First-principles data

PBE gives ordered In₀.₇₅Ga₀.₂₅Sb (Pmm2) a volume of 35.2 A^3/atom.
PET-OMat-S (machine-learned potential) predicts that Ti₈C₅ (R3̄m) has a volume of 12.4 A^3/atom.
PBEsol gives In7NP6 (Imm2) a unit-cell edge length a of 4.063 angstrom, a lattice parameter b of 28.61 angstrom, a cell parameter along the c axis of 5.716 angstrom, a density ρ of 5.017 g/cc, a nearest-neighbor distance averaged over all atoms of 2.435 angstrom and a distance from indium to the closest atom in its first coordination shell of 2.189 angstrom.
PBE gives Mn6AlGaC2 (Fm-3m) (spins ferromagnetic) a density of states within about 0.2 eV of the Fermi energy of 0.715 states/eV per atom, a DOS spin polarization near E_F of -38.47 % and a highest spin moment of any atom of 1.336 μ_B.
PBEsol predicts that SrAl₂SnO₆ (I4̄2m) (at a pressure of 4 GPa) has an average electron effective mass of 0.32 m0.
MACE-MPA-0 (machine-learned potential) gives Cs₂LaTa₂O₈ (P4/mmm) a volume of 18.0 A^3/atom.
PBE predicts that Ca₂Cd₂SbAsI₂ (Fmm2) (under +1.2% shear between [001] and [100]) has a nearest-neighbor distance averaged over all atoms of 2.799 angstrom, a distance from arsenic to the closest atom in its first coordination shell of 2.569 angstrom and a longest As–X distance (X = first-shell neighbor) of 2.863 angstrom.
PBEsol predicts that half-Heusler MgAuSn (F4̄3m) has a density of states within about 0.2 eV of the Fermi energy of 0.342 states/eV per atom and a mean carrier speed at the Fermi energy of 10.00 10⁵ m/s.
rSCAN gives Sn3GeO8 (P2) a volume of 11.1 A^3/atom.
WC gives TiTaSi₂ (P6̄m2) (biaxial ε_∥ = -3.6%, (010) plane) a density of states within about 0.2 eV of the Fermi energy of 0.581 states/eV per atom and a mean carrier speed at the Fermi energy of 5.035 10⁵ m/s.
PBE gives RbCa4AsO3 (P-6m2) (-0.8% uniaxial strain along [0001]) a unit-cell edge length a of 7.435 angstrom, a cell parameter along the c axis of 4.678 angstrom, a density ρ of 2.734 g/cc, a nearest-neighbor distance averaged over all atoms of 2.398 angstrom, a distance from oxygen to the closest atom in its first coordination shell of 2.194 angstrom and a longest O–X distance (X = first-shell neighbor) of 2.243 angstrom.
PBEsol gives bcc Cs (biaxial ε_∥ = +3%, (111) plane) a unit-cell edge length a of 6.077 angstrom, a density ρ of 1.971 g/cc, a nearest-neighbor distance averaged over all atoms of 5.068 angstrom, a distance from cesium to the closest atom in its first coordination shell of 5.068 angstrom, a longest Cs–X distance (X = first-shell neighbor) of 5.326 angstrom and an out-of-plane strain normal to (111) of -2.560 %. In the lab, unstrained Cs (Im-3m) shows a density of 1.87 g/cm³ (293 K). In the lab, unstrained Cs (bcc, Im-3m) shows a = 6.062 Å.
r²SCAN predicts that Ta₂Al₃C₄ (P6₃/mmc) ((112̄0)-plane biaxial strain: +2%, cell clamped out of plane) (remark: doubtful) has an energy difference ΔE with respect to the unstrained lattice of 13.88 meV per atom.
r²SCAN+rVV10 gives ordered MgHf₀.₅Ti₀.₅O₃ (Fm3̄m) an average electron effective mass of 0.32 m0.
PBE+D3(BJ) gives BP (P6̄m2) (initial space group P6̄m2) a volume of 15.4 A^3/atom. In experiments on BP (F-43m), the volume is 11.68 Å³/atom (diffraction).
Stillinger-Weber (force field) predicts that Cd₂HgTe₃ (I4̄m2) (biaxial ε_∥ = -1.6%, (001) plane) (remark: without LO-TO splitting) has an ω_max(Γ) of 202 1/cm.